[HSE06] Sc2SbSe (R-3m): mean atomic volume = 22.6 Å^3/atom
[PBEsol] Zn4NaAs3 (R-3m), -1.6% uniaxial strain along [11-20]: mean atomic volume = 19.7 Å^3/atom; vs expt.: unstrained Zn4NaAs3 (R-3m): volume 20.61 Å³/atom (200 K, diffraction)
[r²SCAN] NpSi3 (P4/mmm), +0.8% biaxial strain in the (001) plane: mean atomic volume = 16.6 Å^3/atom
[r²SCAN] zinc-blende magnesium selenide (F-43m), -1.5% biaxial strain in the (001) plane: mean atomic volume = 25.9 Å^3/atom
[HSE06] FeBiO4 (I41/a) (remark: doubtful): mean atomic volume = 11.4 Å^3/atom
[r²SCAN] AlGa2B2As5 (Cm), +1% biaxial strain in the (010) plane: mean atomic volume = 19.2 Å^3/atom
[r²SCAN] Zn2YSbO6 (R3): mean atomic volume = 11.9 Å^3/atom
[r²SCAN] La9Co2NiBi3 (P-3m1), -2.4% uniaxial strain along [1-100]: mean atomic volume = 30.5 Å^3/atom